r²SCAN0 predicts that antifluorite magnesium germanide (No. 225) has an isotropic shear modulus of 52.2 GPa, an isotropic Young's modulus of 121 GPa, an isotropic Poisson's ratio of 0.154, an elastic constant C11 of 130 GPa, an elastic constant C12 of 22.0 GPa and an elastic constant C13 of 22.0 GPa. In the lab, Mg2Ge (Fm-3m) shows a shear modulus of 46.8 GPa (Voigt average from measured stiffnesses), a C11 of 118 GPa (single crystal, 298 K, adiabatic) and a C12 of 23 GPa. vdW-DF3-opt2 gives CuCrO2 (R-3m) an isotropic shear modulus of 51.4 GPa, an isotropic Young's modulus of 139 GPa, an isotropic Poisson's ratio of 0.351, an elastic constant C11 of 192 GPa, an elastic constant C12 of 75.4 GPa and an elastic constant C13 of 146 GPa. Measurements on it find a C11 of 242 GPa (experimental value quoted from Aktas et al.). rev-vdW-DF2 predicts that LiCAF (LiCaAlF6) (No. 163) has an isotropic shear modulus of 37.9 GPa, an isotropic Young's modulus of 96.4 GPa, an isotropic Poisson's ratio of 0.270, an elastic constant C11 of 119 GPa, an elastic constant C12 of 41.7 GPa and an elastic constant C13 of 51.0 GPa. Experimentally, LiCaAlF6 (P-31c) has a Young's modulus of 96 GPa. LAK gives gallium antimonide (GaSb) an isotropic shear modulus of 36.2 GPa, an isotropic Young's modulus of 87.3 GPa, an isotropic Poisson's ratio of 0.206, an elastic constant C11 of 84.2 GPa, an elastic constant C12 of 32.1 GPa and an elastic constant C13 of 32.1 GPa. Measurements on it find a shear modulus of 34 GPa (polycrystal, 298 K), a Young's modulus of 76 GPa (cubic, 298 K), a Poisson's ratio of 0.3 (sphalerite), a C11 of 88.39 GPa (single crystal, 298 K) and a C12 of 40.4 GPa (cubic, 298 K). HSE06 gives orthorhombic europium manganite an isotropic shear modulus of 77.1 GPa, an isotropic Young's modulus of 198 GPa, an isotropic Poisson's ratio of 0.287, an elastic constant C11 of 185 GPa, an elastic constant C12 of 134 GPa and an elastic constant C13 of 90.7 GPa. BEEF-vdW predicts that germanium (Ge) has an isotropic shear modulus of 43.9 GPa, an isotropic Young's modulus of 104 GPa, an isotropic Poisson's ratio of 0.185, an elastic constant C11 of 98.5 GPa, an elastic constant C12 of 33.4 GPa and an elastic constant C13 of 33.4 GPa. Measurements on it find a shear modulus of 56.46 GPa, a Young's modulus of 132 GPa, a Poisson's ratio of 0.28, a C11 of 128.35 GPa (single crystal, 298 K) and a C12 of 48 GPa (single crystal, 300 K). LDA predicts that huanzalaite (magnesium tungstate) has an isotropic shear modulus of 72.2 GPa, an isotropic Young's modulus of 188 GPa, an isotropic Poisson's ratio of 0.301, an elastic constant C11 of 233 GPa, an elastic constant C12 of 115 GPa and an elastic constant C13 of 111 GPa. LAK predicts that rutile FeF2 (P42/mnm) has an isotropic shear modulus of 37.8 GPa, an isotropic Young's modulus of 102 GPa, an isotropic Poisson's ratio of 0.349, an elastic constant C11 of 135 GPa, an elastic constant C12 of 98.7 GPa and an elastic constant C13 of 90.8 GPa. Experiment gives it a C11 of 126.5 GPa (1.5 K), a C12 of 98.72 GPa (1.5 K) and a C13 of 88.81 GPa (298 K). vdW-DF3-opt2 gives rhenium tetraboride (ReB4) (No. 194) an isotropic shear modulus of 222 GPa, an isotropic Young's modulus of 539 GPa, an isotropic Poisson's ratio of 0.215, an elastic constant C11 of 574 GPa, an elastic constant C12 of 130 GPa and an elastic constant C13 of 124 GPa. PBE gives WB4 (P63/mmc) an isotropic shear modulus of 212 GPa, an isotropic Young's modulus of 512 GPa, an isotropic Poisson's ratio of 0.211, an elastic constant C11 of 554 GPa, an elastic constant C12 of 121 GPa and an elastic constant C13 of 103 GPa. PBE0 gives hcp scandium (No. 194) an isotropic shear modulus of 43.8 GPa, an isotropic Young's modulus of 106 GPa, an isotropic Poisson's ratio of 0.209, an elastic constant C11 of 121 GPa, an elastic constant C12 of 44.9 GPa and an elastic constant C13 of 17.6 GPa. In the lab, it shows a shear modulus of 29.1 GPa (α, close-packed hexagonal, 300 K), a Young's modulus of 74.4 GPa (hexagonal), a Poisson's ratio of 0.279 (hcp, α, 298 K), a C11 of 98.6 GPa (single crystal, 300 K), a C12 of 39.7 GPa (295 K, measured values compiled by Hearmon) and a C13 of 29.4 GPa (295 K, measured values compiled by Hearmon). rev-vdW-DF2 predicts that gadolinium vanadate (GdVO4) (No. 141) has an isotropic shear modulus of 45.9 GPa, an isotropic Young's modulus of 123 GPa, an isotropic Poisson's ratio of 0.339, an elastic constant C11 of 231 GPa, an elastic constant C12 of 43.8 GPa and an elastic constant C13 of 80.3 GPa. PBE0 gives orthorhombic perovskite NaOsO3 an isotropic shear modulus of 105 GPa, an isotropic Young's modulus of 261 GPa, an isotropic Poisson's ratio of 0.246, an elastic constant C11 of 305 GPa, an elastic constant C12 of 77.4 GPa and an elastic constant C13 of 147 GPa. vdW-DF3-opt2 predicts that scheelite-type lead tungstate (No. 88) has an isotropic shear modulus of 26.4 GPa, an isotropic Young's modulus of 70.8 GPa, an isotropic Poisson's ratio of 0.340, an elastic constant C11 of 113 GPa, an elastic constant C12 of 70.1 GPa and an elastic constant C13 of 52.4 GPa. RPBE gives alpha-cesium chloride an isotropic shear modulus of 3.90 GPa, an isotropic Young's modulus of 10.3 GPa, an isotropic Poisson's ratio of 0.326, an elastic constant C11 of 26.4 GPa, an elastic constant C12 of 1.6 GPa and an elastic constant C13 of 1.6 GPa. As measured, CsCl (Pm-3m) has a shear modulus of 10 GPa (cubic, polycrystal, 293 K), a Young's modulus of 25 GPa (cubic, polycrystal, 293 K), a Poisson's ratio of 0.27, a C11 of 36.7 GPa (single crystal, 300 K) and a C12 of 8.89 GPa (single crystal, 300 K). PBEsol gives indium phosphide (InP) an isotropic shear modulus of 32.2 GPa, an isotropic Young's modulus of 83.3 GPa, an isotropic Poisson's ratio of 0.292, an elastic constant C11 of 94.6 GPa, an elastic constant C12 of 52.9 GPa and an elastic constant C13 of 52.9 GPa. In the lab, InP (F-43m) shows a shear modulus of 34.3 GPa (isotropic average of measured elastic constants), a Young's modulus of 86 GPa, a Poisson's ratio of 0.36, a C11 of 102.2 GPa (zinc-blende, single crystal, 298 K, average of three measurements, ultrasound velocity) and a C12 of 57.6 GPa (single crystal, 298 K).